CoRhIr2 in P4/mmm, #123 by r²SCAN → largest atomic moment 1.91 μB, magnetisation 0.45 T, size of the spin polarisation at Fermi level 17 %, lead of parallel spins over the best other order 27.1 meV per magnetic atom
Ir2NbSb in Fm-3m, #225 by r²SCAN+rVV10 → density 14.74 g/cm³, energy above competing phases 722 meV/atom, cohesive energy 6.08 eV/atom, states at Fermi level 1.22 per eV per atom
VO(OH) (vanadium(III) oxyhydroxide) in P2_1/c, #14 by r²SCAN+rVV10 (remark: the magnetic order is undecided) → largest atomic moment 1.53 μB, magnetisation 0.72 T, size of the spin polarisation at Fermi level 100 %, lead of parallel spins over the best other order 3 meV per magnetic atom
KScPtSn in F-43m, #216 by r²SCAN → calculated band gap 0.47 eV
AgTaSe3 in Cmcm by r²SCAN+D4 → volume 21.1 Å³ per atom
BaCrAsF in P4/nmm, #129 by r²SCAN → volume 21.7 Å³ per atom
Ce3Pd4Si4 in Immm, #71 by r²SCAN (remark: the magnetic order is undecided) → magnetic moment 0.00 μB per atom
NiSn in P6_3/mmc, #194 by PBE → magnetic moment 0.00 μB per atom
Lu4IrAu3 in Pm, no spin by r²SCAN → shear modulus 33 GPa, Young's modulus 91 GPa
NaOH·3H2O in Cm, #8 by r²SCAN+rVV10 → volume 7.4 Å³ per atom
SrZnSn in P6_3/mmc, #194 by PBE → volume 28.7 Å³ per atom
FePS in P2_13, #198 by PBE → magnetic moment 0.33 μB per atom
Cs3InSn4 in Cmcm, #63 by r²SCAN → density 4.17 g/cm³, cohesive energy 2.50 eV/atom
Th2Zn17-type Sm2Zn17 by PBE → shear modulus 51.7 GPa, Young's modulus 128 GPa
LaIrAl2 in Cmcm, #63 by r²SCAN → magnetic moment 0.00 μB per atom
KNaTiO3 in C2/c, #15 by HSE06 → calculated least direct gap 5.52 eV, density 3.04 g/cm³
infinite-layer SrCuO2 in P4/mmm by r²SCANh → largest atomic moment 0.59 μB, magnetisation 0.00 T
SiB2P2 in R3m, no spin by r²SCAN → shear modulus 95 GPa, Young's modulus 234 GPa
CdCl2-type nickel(II) chloride by r²SCAN+U+rVV10 → magnetic moment 0.00 μB per atom
MnRuAl in P3m1, #156 by PBE → density 7.60 g/cm³, energy above competing phases 46 meV/atom, cohesive energy 5.08 eV/atom, states at Fermi level 0.53 per eV per atom
RaOs2O6 in R3, #146 by r²SCAN → largest atomic moment 0.58 μB, magnetisation 0.00 T
UCu2Si2 in I4/mmm, #139 by r²SCAN → volume 15.9 Å³ per atom; vs measured: volume = 15.75 Å³/atom (diffraction)
ZnCo2Se4 in Fd-3m by r²SCAN → density 6.41 g/cm³, energy above competing phases 24 meV/atom, cohesive energy 3.47 eV/atom
ordered KI0.8Br0.2 in Immm, #71 by r²SCAN+rVV10 → formation energy -1.75 eV per atom
Ti5SnS4 in P-6m2, #187, spin-paired calculation by PBE → shear modulus 81 GPa, Young's modulus 201 GPa
LaPd2Sn2 in P4/nmm by r²SCAN → magnetic moment 0.00 μB per atom
Gd2PBr2 in P-3m1, #164 by r²SCAN+rVV10 → volume 27.7 Å³ per atom
BaSrAg2As2 in P-3m1 by HSE06 → formation energy -0.90 eV per atom
HfMoB4 in P6/mmm, #191 by r²SCAN → density 9.49 g/cm³, energy above competing phases 102 meV/atom, cohesive energy 6.78 eV/atom, states at Fermi level 0.35 per eV per atom
NaBiGe2O6 in R3 by HSE06 → calculated band gap 2.80 eV
Al2VO4 in Imma, #74 by r²SCAN → formation energy -2.95 eV per atom
Zr6RuPd2 in I4/mcm by r²SCAN → formation energy -0.43 eV per atom